First-principles data

According to HSE06, tetragonal Pd2Ti (space group I4/mmm) (under uniaxial strain of +2% in the [100] direction) has a computed band gap of 0.00 eV.
At the M08-SO level, Cd2Zn3S3Se2 (space group R3m) shows a computed band gap of 3.48 eV.
According to M06-2X, Al6PAs5 (space group P-4m2) (at 4 GPa) has a computed band gap of 3.98 eV.
At the DD-PBE0 level, tetragonal AlAuS2 (space group I-42d) shows a computed band gap of 1.86 eV.
According to HSE06, monoclinic Cl4KRbTl2 (space group P2/m) has a computed band gap of 4.58 eV.
According to HSE06, trigonal MoSe2Te6W3 (space group P3m1) has a computed band gap of 0.60 eV.
According to HSE06, Mo3B4 (space group Immm) has a computed band gap of 0.00 eV.
At the evGW@r2SCAN level, rhombohedral Ga3InN4 (space group R3m) (under +2.25% shear between [1-100] and [11-20]) shows a computed band gap of 1.77 eV. As measured, In0.25Ga0.75N (alloy, wurtzite, P63mc) has a band gap of 2.71 eV (film, spectroscopic ellipsometry).